First-principles data

According to GFN1-xTB (tight binding), zinc-blende indium(III) arsenide (-2% uniaxial strain along [001]) has an atomic volume of 28 A^3/atom. When unstrained InAs (F-43m) is measured, the volume is 27.79 Å³/atom (diffraction). According to PBEsol, monoclinic Hf2O8SnZr (Pm) has an atomic volume of 12 A^3/atom. At the revPBE+D3(BJ) level, rhombohedral SSb2Te2 (R3m) shows an atomic volume of 28 A^3/atom. According to SevenNet-0 (machine-learned potential), Na6BiSbO8 (P2) (-1.5% biaxial strain in the (100) plane) has an atomic volume of 13 A^3/atom. According to LDA, orthorhombic gold dioxide (AuO2) (Fmmm) (+1.5% biaxial strain in the (001) plane) has an atomic volume of 14 A^3/atom. According to PBEsol, monoclinic Co2Ge8NiPt (C2/m) (-0.8% biaxial strain in the (001) plane) has an atomic volume of 15 A^3/atom. According to TPSS, orthorhombic Cs2O3Pb (Cmc21) (at 1 GPa) has an atomic volume of 23 A^3/atom. At the PBEsol level, cubic CoSn (Pm-3m) shows an atomic volume of 15 A^3/atom. At the PET-OMAD-S (machine-learned potential) level, monoclinic Pt3Si8Ta5 (Pm) (+2.25% biaxial strain in the (001) plane) shows an atomic volume of 15 A^3/atom. According to PBEsol, hexagonal Co6Ge5SiZr (P-6m2) (+1% uniaxial strain along [1-100]) has an atomic volume of 13 A^3/atom. At the PBE level, orthorhombic GeO4Si (Cmmm) (-1.5% biaxial strain in the (001) plane) shows an atomic volume of 9 A^3/atom. At the PBEsol level, rhombohedral AlBP2 (R3m) shows an atomic volume of 16 A^3/atom. At the MS2 level, W3TeO12 (Cm) (at 5 GPa) shows an atomic volume of 13 A^3/atom. According to MACE-MPA-0 (machine-learned potential), tetragonal AuSb3 (I4/mmm) has an atomic volume of 25 A^3/atom. As measured, AuSb3 (Im-3m) has a volume of 28.09 Å³/atom (diffraction). At the PBE level, trigonal Al2As3Ga (P3m1) shows an atomic volume of 24 A^3/atom. According to PBE, monoclinic Ga3InO6 (Cm) (+1.6% uniaxial strain along [001]) has an atomic volume of 12 A^3/atom. At the PBE+D3(BJ) level, monoclinic Ga4GeS8 (C2/m) shows an atomic volume of 21 A^3/atom. At the PBE level, orthorhombic Cr2Ge6Mo (C222) shows an atomic volume of 15 A^3/atom. According to RPBE, SnSi2O6 (C2) has an atomic volume of 15 A^3/atom. According to PBEsol, CdSO4 (F-43m) (at 1.5 GPa) has an atomic volume of 23 A^3/atom. Experiment gives CdSO4 (Pmn21) at ambient pressure a volume of 12.12 Å³/atom (diffraction). At the PET-OMAD-S+D3(BJ) (machine-learned potential) level, Sc3InN4 (R-3m) shows an atomic volume of 11 A^3/atom. According to Tersoff (force field), 19H-carborundum (+1.5% biaxial strain in the (0001) plane) has an atomic volume of 11 A^3/atom. Experimentally, unstrained SiC (P3m1) has a volume of 10.34 Å³/atom (diffraction). At the PBEsol level, orthorhombic NbSi4Ta2Zr (Pmmm) (at 3 GPa) shows an atomic volume of 16 A^3/atom. At the PBE level, osbornite (titanium mononitride) (+1.5% uniaxial strain along [001]) shows an atomic volume of 10 A^3/atom. In the lab, unstrained TiN (Fm-3m) shows a volume of 9.49 Å³/atom (diffraction). At the PBEsol level, tetragonal Ag2PbSnTe4 (I-4) (+1.6% biaxial strain in the (001) plane) shows an atomic volume of 36 A^3/atom. At the rigid-ion Morse (force field) level, tetragonal Ba3O9Ti2Zr (P4/mmm) (+1.5% biaxial strain in the (100) plane) shows an atomic volume of 14 A^3/atom. At the RPBE level, Ti2PtCu (P4/mmm) shows an atomic volume of 16 A^3/atom. According to rVV10, orthorhombic Cd4SSeTe2 (Pmm2) has an atomic volume of 27 A^3/atom. According to SCAN, KTaO3 (Pm-3m) has an atomic volume of 13 A^3/atom. Experimentally, KTaO3 (Pm-3m) has a volume of 12.69 Å³/atom (298 K, diffraction). At the MACE-MPA-0 (machine-learned potential) level, Cu5ZnO6 (Amm2) shows an atomic volume of 11 A^3/atom. At the PBE level, Al5As3Sb2 (Imm2) shows an atomic volume of 26 A^3/atom. According to PBE, trigonal AlN6Sc2Y3 (P3m1) (-1% biaxial strain in the (0001) plane) has an atomic volume of 12 A^3/atom.